| formula | symmetry | system | functional | remark | result | measured |
|---|---|---|---|---|---|---|
| monoclinic Ni$_{3}$Sn$_{3}$Sb | Cm | - | PBE | - | average volume per atom 18.5 Å³/atom | - |
| orthorhombic TaIrO$_{4}$ | Cmmm | - | revPBE | - | formation energy from the elements -1.69 eV/atom | - |
| monoclinic MoCrO$_{5}$S | Pm | - | PBE+D3(BJ) | - | average volume per atom 17.2 Å³/atom | - |
| PbSiCSn | R3m | on the lattice of GeSiCSn | rev-vdW-DF2 | - | mean density of states in a window of roughly ±0.2 eV centred on E$_{F}$ 0.292 states/eV per atom | - |
| trigonal Ge$_{2}$Sc$_{2}$Te$_{5}$ | P-3m1 | +2% biaxial strain in (0001), no Poisson relaxation | r²SCAN | - | computed direct band gap 0.810 eV | - |
| monoclinic Ga$_{6}$SbPS$_{4}$ | C2/m | - | PBE+D3(BJ) | - | mean density of states in a window of roughly ±0.4 eV centred on E$_{F}$ 0.279 states/eV per atom | - |
| MoS2 | - | sheet, +1.2% biaxial strain in its plane | r²SCAN | - | lowest optical phonon frequency at Γ (imaginary shown as negative) 279.5 cm⁻¹ | - |
| orthorhombic PdNiGeSi | Pmn2$_{1}$ | +1% biaxial strain in (100), no Poisson relaxation | PBE | - | average distance from each atom to its closest neighbor 2.421 Å; shortest Pd nearest-neighbour distance 2.475 Å; maximum distance from Pd to its first-shell neighbors 2.865 Å | - |
| cubic Cr$_{3}$Ir | Pm-3n | - | LDA | - | mean density of states in a window of roughly ±0.2 eV centred on E$_{F}$ 1.486 states/eV per atom | - |
| TaNbN2 | Cm | -1% biaxial strain in the (010) plane | PET-OMat-S (machine-learned potential) | - | average volume per atom 13.1 Å³/atom | - |
| WMoS$_{4}$ | - | 2D form | PBEsol | - | ionization potential (IP) 5.83 eV | - |
| Ba2BiTaO6 | P4/mmm | - | PBEsol | - | formation energy from the elements -2.43 eV/atom | - |
| trigonal InGaPAs | P3m1 | -3% uniaxial deformation along [0001], cell otherwise fixed | PBEsol | doubtful: the gap is so narrow that the bands may be inverted | electron band mass 0.09 m_e | - |
| CaLuNH2 | P-6m2 | - | PBE0 | doubtful: the step to a band edge, which was taken from another method's bands, may not hold here | computed E$_{gap}$ 1.61 eV | - |
| rocksalt niobium monocarbide | Fm-3m | - | PBEsol | - | average volume per atom 11.0 Å³/atom | volume = 11.16 Å³/atom (diffraction) |
| Cs2RbBiF6 | Fm-3m | +1.6% biaxial strain in the (001) plane, other dimensions held | PBE | - | strain energy E$_{s}$ 2.145 meV/atom; average of the two in-plane principal stresses (tension taken as positive) 0.930 GPa | - |
| orthorhombic KVW$_{2}$O$_{9}$ | Cmmm | - | PBE+U | - | average volume per atom 14.0 Å³/atom | - |
| orthorhombic CrNb$_{2}$CN$_{2}$ | Immm | - | AM05 | - | mean density of states in a window of roughly ±0.2 eV centred on E$_{F}$ 0.489 states/eV per atom; spin polarization around the Fermi energy 6.15 %; highest spin moment of any atom 1.978 Bohr magnetons | - |
| trigonal Cd$_{6}$S$_{5}$Se | P3m1 | - | PBE | - | lowest optical phonon frequency at Γ (imaginary shown as negative) 24.52 cm⁻¹ | - |
| W$_{3}$S$_{4}$Se$_{2}$ | - | 2D form | GFN1-xTB (tight binding) | - | electron band mass 0.42 m_e | - |
| hexagonal HfZr$_{3}$N$_{4}$ | P-6m2 | (0001) biaxial strain, ε = -0.75% | PET-OMat-S (machine-learned potential) | - | strain energy E$_{s}$ 2.276 meV/atom; average of the two in-plane principal stresses (tension taken as positive) -4.080 GPa | - |
| monoclinic TaNbMo$_{2}$ | C2/m | - | PBEsol | - | a 5.574 Å; lattice parameter b 8.914 Å; unit cell dimension c 2.800 Å; density 11.84 g/cm³; average distance from each atom to its closest neighbor 2.743 Å; cell angle beta (conventional cell) 110.1 deg | - |
| trigonal NbTi$_{2}$Mo$_{3}$N$_{6}$ | P3m1 | pressure: 7.5 GPa | PBE | - | average volume per atom 9.8 Å³/atom | - |
| ThPd2Si2 | I4/mmm | +1.6% biaxial strain in the (001) plane | r²SCAN | - | mean density of states in a window of roughly ±0.2 eV centred on E$_{F}$ 0.410 states/eV per atom; strain energy E$_{s}$ 4.811 meV/atom; average of the two in-plane principal stresses (tension taken as positive) 2.710 GPa | - |
| BaZnO2 | P3121 | - | PBEsol | - | average volume per atom 16.6 Å³/atom | volume = 16.84 Å³/atom (diffraction) |
| Na2NbPO6 | R32 | - | PBEsol | - | density 3.133 g/cm³; average distance from each atom to its closest neighbor 1.773 Å; a 5.607 Å; unit cell dimension c 15.53 Å; ⟨d$_{NN}$⟩ (P site, 3-fold coordination) 1.500 Å | - |
| MgSb2O6 | Cmmm | - | PBE | - | formation energy from the elements -1.70 eV/atom | MgSb2O6 (bystromite (tetragonal), P42/mnm): formation enthalpy = -2.007 eV/atom (powder, 298.15 K, high-temperature oxide melt solution calorimetry) |
| In2Ga2P3As | R3m | -1.5% biaxial strain in the (0001) plane | PBEsol | - | average volume per atom 22.8 Å³/atom | - |
| cubic V$_{4}$C$_{3}$N | Pm-3m | - | PBEsol | - | a 4.108 Å; density 6.081 g/cm³; average distance from each atom to its closest neighbor 2.054 Å | - |
| tetragonal Co$_{3}$Ir | P4/mmm | - | PBEsol | - | ħω_p,c 5.466 eV; mean ρ$_{0}$ × λ over crystal directions 4.983 10⁻¹⁶ Ω m²; ρλ perpendicular to the c-axis 4.546 10⁻¹⁶ Ω m²; ρ$_{0}$ × λ (∥ c) 6.170 10⁻¹⁶ Ω m² | - |
| h-boron nitride | P6$_{3}$/mmc | uniaxial [1-100] strain of +1% | GFN1-xTB (tight binding) | - | computed direct band gap 3.321 eV | BN (hexagonal layered, P63/mmc): smallest direct gap = 6.36 eV (film, 300 K, photocurrent excitation spectroscopy) |
| trigonal Zn$_{2}$SSe | P3m1 | +2% biaxial strain in (0001), no Poisson relaxation | PW91 | - | computed direct band gap 1.349 eV | - |